DFT results

At the SevenNet-0 (machine-learned potential) level, CoNb2 [P-3m1, no. 164] (-2% biaxial strain parallel to (0001)) shows a cell volume per atom of 15.6 Å³/atom.
According to PET-OMat-S (machine-learned potential), Co2Ir12Ru [I4/m, no. 87] has a cell volume per atom of 14.0 Å³/atom.
At the PBEsol level, CrPt4 [I4/m, no. 87] (remark: not the ground state) shows a cell volume per atom of 14.4 Å³/atom.
According to PET-OMAD-S (machine-learned potential), Cd3S6Te2Zn5 [P3m1, no. 156] has a cell volume per atom of 23.4 Å³/atom.
When Al2Ge2O7 (C2/c) is measured, the volume is 11.39 Å³/atom (diffraction). According to rigid-ion Morse (force field), Al2Ge2O7 [C2/c, no. 15] has a cell volume per atom of 11.4 Å³/atom.
Experimentally, MnC18N5H16O4 (P-1) has a volume of 9.96 Å³/atom (296 K, diffraction). According to r2SCAN+rVV10, MnC18N5H16O4 [P-1, no. 2] has a cell volume per atom of 9.4 Å³/atom.
According to r²SCAN, Ba6In3MgZn2 [Immm, no. 71] has a cell volume per atom of 37.5 Å³/atom.
At the r²SCAN level, AlBa4Ga3Mg4 [I4mm, no. 107] shows a cell volume per atom of 30.9 Å³/atom.